{"compound": "ordered Rb1.75Li0.25O", "space_group": "P-43m", "method": "r2SCAN meta-GGA", "hole effective mass (harmonic mean over directions) [m_e]": 3.352}
{"compound": "CuF6LiSr", "space_group": "P312", "system": "+2.25% [1-100] uniaxial strain", "method": "PBEsol+DMFT", "maximum dynamically screened moment of a d shell in the paramagnetic state [μ_B]": 1.791, "maximum equal-time d-shell moment [μ_B]": 1.839}
{"compound": "AgAlTe2", "space_group": "R-3m", "method": "DFT (PBEsol)", "remark": "doubtful: the gap is so narrow that the bands may be inverted", "electron band mass [m_e]": 0.29}
{"compound": "ordered Zr0.25Ti0.75S2", "space_group": "R-3m", "system": "P = 1.5 GPa", "method": "DFT-LDA", "remark": "without LO-TO splitting", "highest optical phonon frequency at Γ [1/cm]": 385}
{"compound": "AgHgNaSeSiTe3", "space_group": "P1", "method": "DFT (PBEsol)", "mean nearest-neighbour (NN) distance of sodium for a coordination number of 4 [Å]": 2.990}
{"compound": "L10 AuCu", "space_group": "P4/mmm", "system": "-1.6% uniaxial strain along [001]", "method": "HSE06 hybrid DFT", "theoretical E_g [eV]": 0.00}
{"compound": "Bi2Sb2S3", "space_group": "R-3m", "method": "rVV10", "a-axis length [Å]": 4.197, "length of lattice vector c [Å]": 39.22, "crystallographic density D_x [g/cm^3]": 6.308, "avg. NN distance r_NN [Å]": 2.866}
{"compound": "delafossite AgAlO2", "space_group": "R-3m", "system": "+0.5% biaxial strain in the (0001) plane", "expt.": "unstrained AgAlO2 (P63/mmc): volume 11.09 Å³/atom (diffraction)", "method": "LAK", "atomic volume [A^3/atom]": 11.5}
{"compound": "TaW2N3", "space_group": "R32", "system": "on the lattice of TaNb2N3", "method": "DFT (PBEsol)", "density of states N(E) averaged over approximately E_F ± 0.2 eV [states/eV per atom]": 0.475}
{"compound": "Ag2BaF8", "space_group": "I422", "method": "r2SCAN meta-GGA", "remark": "without LO-TO splitting", "highest optical phonon frequency at Γ [1/cm]": 586}
{"compound": "hexagonal diamond Si", "system": "+1.5% equibiaxial strain in (0001)", "expt.": "unstrained Si (4-layer polytype, P63/mmc): highest zone-centre phonon 516 cm⁻¹ (powder, Raman at room temperature)", "method": "SCC-DFTB (tight binding)", "remark": "without LO-TO splitting", "highest optical phonon frequency at Γ [1/cm]": 501}
{"compound": "RhTa", "space_group": "P2_1/m", "expt.": "RhTa (phase not stated): band gap 0 eV (a metal, no gap)", "method": "PBEsol+DMFT", "theoretical E_g [eV]": 0.00}